First-principles data

| crystal | symmetry | case | theory | remark | result | observed |
|---|---|---|---|---|---|---|
| SiPd2 | I4/mmm, no. 139 | - | WC | doubtful | mean Fermi velocity ⟨vF⟩ 7.952 10⁵ m/s | - |
| BaSrFe4O8 | P-31m, no. 162 | - | DFT-PBEsol | not the ground state | V/N 15 Å³ per atom | volume 14.62 Å³/atom (diffraction) |
| GaBi | I4/m, no. 87 | - | DFT-PBEsol | - | V/N 25 Å³ per atom | - |
| CeBr3 | Cmcm | - | PBEsol+SOC | - | magnetic moment 0.2 μB per atom | - |
| Pb2RuTaO6 | P4/mmm, no. 123 | at p = 15 GPa | DFT (LDA) | doubtful: the smearing may have much effect on the result | density of states N(E) averaged over approximately EF ± 0.2 eV 0.432 states/eV per atom; largest on-site spin moment 0.000 μB | - |
| delafossite InAgO2 | R-3m | - | SCAN | - | CBM effective mass 0.31 mₑ | - |
| Cu7S5SeTe | R3m | at 6 GPa | DFT-PBEsol | - | density of states N(E) averaged over approximately EF ± 0.4 eV 0.658 states/eV per atom | - |
| Ni5Si | C2/m | - | DFT-r2SCAN | - | E_f -0.3 eV/atom | - |
| ScInS2 | P63/mmc, no. 194 | (10-10) biaxial strain, ε = -0.5% | r²SCAN+rVV10+SOC | - | hole effective mass mh* harmonically averaged over directions 0.281 mₑ; energy difference ΔE with respect to the unstrained lattice 0.413 meV/atom; average of the two in-plane principal stresses (tension taken as positive) -0.603 GPa | - |
| Nb2MoRu | P4/mmm, no. 123 | - | DFT (LDA) | - | density of states N(E) averaged over approximately EF ± 0.2 eV 0.497 states/eV per atom | - |
| MoAl5 | R-3c, no. 167 | - | PBEsol+DMFT | - | maximum long-time d-shell magnetic moment in the paramagnetic phase 0.085 μB; highest instantaneous on-site magnetic moment of the d electrons 1.727 μB; effective mass enhancement 1.050 | - |
| ZrCuF6 | Fm-3m, no. 225 | at the lattice parameters of ZrAuF6 | DFT-r2SCAN | - | theoretical E_gap 0.0 eV | - |
| C8H6Br4 | P-1 | - | r²SCAN+rVV10+SOC | - | theoretical minimum vertical band gap 3.428 eV | - |
| MgSc2Fe | P4/mmm, no. 123 | (001) biaxial strain, ε = -2% | DFT-r2SCAN | - | lattice parameter a 3.089 angstrom; lattice parameter c 7.933 angstrom; ρ 3.730 g cm⁻³; ⟨dNN⟩ 2.757 angstrom; distance from scandium to the closest atom in its first coordination shell 2.646 angstrom; distance from Sc to its farthest first-shell neighbor 3.300 angstrom | - |
| C10H12Sb2O4 | P-1, no. 2 | - | HSE06+D3(BJ) | doubtful | hole effective mass mh* harmonically averaged over directions 3.712 mₑ | - |
| kesterite Cu2ZnGeS4 | - | -2% [110] uniaxial strain | DFT-PBEsol | - | median optical transition energy 4.004 eV; energy difference ΔE with respect to the unstrained lattice 2.410 meV/atom; axial stress under uniaxial loading (tensile positive) -2.039 GPa | - |